Simulation summary

A neutral Al-site vacancy (VAl) in In₂GaAlN₄ (space group Pm, monoclinic) (periodic cell with 32 atoms) was studied in HSE06 (remark: doubtful), where its computed widest gap in the density of states around E_F equals 0.528 eV.
Within r²SCAN+rVV10, YSb (space group Immm, orthorhombic) is found to have a computed bandgap of 0.00 eV.
Si substituting for Ga (site 1 of 2) in Ga2Al3Sb5 (space group Cm) (1 in 6) was studied in r²SCAN, where its lattice parameter along the a axis equals 7.567 Å, its b-axis lattice constant equals 4.376 Å, its c equals 17.92 Å, its mean distance between the dopant and its 4 nearest neighbours equals 2.656 Å and its relative change in volume per atom equals 0.355 %.
Within PBE+D3(BJ), a 2D sheet of HfVS₄ (space group P2/m, monoclinic) (2-layer) is found to have an electronic density of states near the Fermi level (within about 0.2 eV) of 0.453 states/eV per atom, a spin polarization P close to the Fermi level of 89.96 % and a max. atomic spin moment m_s of 1.042 Bohr magnetons.
Within PBE+D3(BJ), a neutral Ti-on-Pt antisite defect (TiPt) (next to 3 S and 3 Se) in TiPt₂S₂Se₄ (space group P3m1, trigonal) (36-atom supercell, elemental reference states) is found to have an E_f of -1.63 eV.
n = 2 Ruddlesden–Popper Sr₃Ti₂O₇ was studied in B3LYP, where its computed widest gap in the density of states around E_F equals 3.667 eV and its computed E_gap (HOMO-LUMO) equals 3.667 eV. In experiments on Sr3Ti2O7 (I4/mmm), the band gap is 3.2 eV (layered perovskite).
Within MS2, a 2D sheet of WS₂ (space group P6₃/mmc, hexagonal) (1L) is found to have an E_vac − E_CBM of 3.83 eV. In experiments on WS2 (R3m), the electron affinity is 3.62 eV (film, 1 layer, inverse photoemission with UPS).
Within PBEsol, ScVNi3N5 (space group Amm2) is found to have a mean nearest-neighbour (NN) distance of nickel for a coordination number of 3 of 1.772 Å.